Q: What does r²SCAN give for the WHfN<sub>2</sub> (11-20) surface (space group P-6m2, no. 187) (thickness t = 7.3 Å)?
A: The work function Φ is 4.34 eV.

Q: What does PBE give for a sheet of NbO2 (space group P63/mmc) (4 layers)?
A: The work function Φ is 7.07 eV.

Task: estimate the rev-vdW-DF2 result for a (100)-oriented film of PtGe<sub>2</sub> (~12 Å thick, outermost Ge replaced by Cu).
Answer: work function Φ 4.53 eV

Q: What does PBE give for the D024 Pd<sub>3</sub>Hf (0001) surface (thickness t = 16.3 Å)?
A: The work function Φ is 4.85 eV.

Task: estimate the PBE result for a (10-10)-oriented film of TiS (≈8-Å-thick layer).
Answer: work function Φ 3.89 eV

Q: What does PBEsol give for a two-dimensional crystal of PtTaS<sub>3</sub>Te (remark: doubtful)?
A: The work function Φ is 5.09 eV.

Task: estimate the r2SCAN+rVV10 result for the Zr<sub>2</sub>Hf<sub>2</sub>N<sub>3</sub> (11-20) surface (space group R3m, no. 160) (thickness t = 4.8 Å).
Answer: work function Φ 3.47 eV

Task: estimate the AM05 result for a (11-20)-oriented film of AlGaSr (≈11-Å-thick layer).
Answer: work function Φ 3.22 eV

Task: estimate the BLYP result for the Nb<sub>2</sub>SC (010) surface (space group Imm2, no. 44) (thickness t = 7.9 Å).
Answer: work function Φ 3.76 eV

Task: estimate the LDA result for the FeB-type HfSi (100) surface (thickness t = 6.8 Å).
Answer: work function Φ 3.17 eV

Task: estimate the r²SCAN result for a two-dimensional crystal of SnZrSe<sub>4</sub> (space group P2/m, no. 10) (thickness 1 layer).
Answer: work function Φ 6.09 eV

Task: estimate the PBE result for the NiCoFe (010) surface (space group Imm2, no. 44) (thickness t = 7.0 Å).
Answer: work function Φ 4.22 eV

Q: What does PBEsol give for the (11-20) surface of TiMoN2 (space group P-6m2) (3.5 Å film)?
A: The work function Φ is 3.74 eV.

Q: What does PBEsol give for a (311)-oriented film of Al (≈11-Å-thick layer)?
A: The work function Φ is 4.32 eV.

Q: What does PBE+D3(BJ) give for a two-dimensional crystal of MoNbS<sub>4</sub> (space group Pmma, no. 51) (thickness 1 layer)?
A: The work function Φ is 5.96 eV.

Task: estimate the r2SCAN+D3(BJ) result for the Ga<sub>2</sub>Te<sub>5</sub> (100) surface (space group I4/m, no. 87) (thickness t = 3.9 Å).
Answer: work function Φ 5.78 eV

Q: What does PBEsol give for the In (100) surface (space group I4/mmm, no. 139) (thickness t = 5.0 Å)?
A: The work function Φ is 4.19 eV.
In experiments on In (tetragonal, In type, I4/mmm), the work function is 4.08 eV.

Q: What does HSE06 give for the B20 RuSi (001) surface (thickness t = 9.5 Å)?
A: The work function Φ is 4.82 eV.

Task: estimate the optB86b-vdW result for the (110) surface of NiO (space group Fm-3m) (4.5 Å film) (remark: not the ground state).
Answer: work function Φ 4.93 eV
As measured, NiO (Fm-3m) has a work function of 6.3 eV (photoemission spectroscopy).

Task: estimate the PBE result for the CuO (101) surface (space group P4<sub>2</sub>/mmc, no. 131) (thickness t = 7.6 Å).
Answer: work function Φ 4.94 eV
Measurements on CuO (tenorite, C2/c) find a work function of 5.3 eV.

Task: estimate the PBEsol result for the Cu3Au-type Ir<sub>3</sub>Zr (111) surface (thickness t = 9.2 Å).
Answer: work function Φ 5.04 eV

Task: estimate the r²SCAN result for the Fe<sub>2</sub>CsAs<sub>2</sub> (101) surface (space group I4/mmm, no. 139) (thickness t = 7.2 Å).
Answer: work function Φ 3.41 eV
When Fe2CsAs2 (122-type iron arsenide, I4/mmm) is measured, the work function is 1.3 eV ((001) face, photoemission spectroscopy).

Q: What does PBEsol give for the WNb<sub>2</sub>CN<sub>2</sub> (010) surface (space group Amm2, no. 38) (thickness t = 5.9 Å)?
A: The work function Φ is 4.22 eV.

Q: What does AM05 give for the PbGe (11-20) surface (space group P3m1, no. 156) (thickness t = 3.9 Å)?
A: The work function Φ is 3.74 eV.

Q: What does r²SCAN give for the GaV<sub>4</sub>S<sub>8</sub> (001) surface (space group F-43m, no. 216) (thickness t = 14.4 Å) (remark: doubtful)?
A: The work function Φ is 5.25 eV.

Task: estimate the PBEsol result for the (111) surface of NiTi2 (space group Fm-3m) (10.0 Å film).
Answer: work function Φ 3.01 eV

Q: What does PBE give for a (11-20) film of Ta2CS (about 8 Å thick (on the ordered crystal's own axes), with N for the outermost C)?
A: The work function Φ is 3.98 eV.

Q: What does r²SCAN give for a (001)-oriented film of NiGe (~12 Å thick, outermost Ge replaced by Al)?
A: The work function Φ is 3.94 eV.

Task: estimate the LDA result for a two-dimensional crystal of SnPbSe<sub>2</sub>Te (space group R3m, no. 160) (thickness 1 layer) (remark: doubtful).
Answer: work function Φ 4.99 eV

Task: estimate the WC result for a (001)-oriented film of In<sub>2</sub>Cd (slab thickness ca. 8 Å, Miller indices {111} in the underlying cubic lattice, Sn substitution at the outermost In positions).
Answer: work function Φ 4.05 eV

Q: What does PBEsol give for a (101) film of LaFe2P2 (about 7 Å thick (on the ordered crystal's own axes), with N for the outermost P)?
A: The work function Φ is 3.51 eV.

Q: What does PBE give for the (010) surface of PtPdSi2 (space group P21/m) (5.4 Å film)?
A: The work function Φ is 4.66 eV.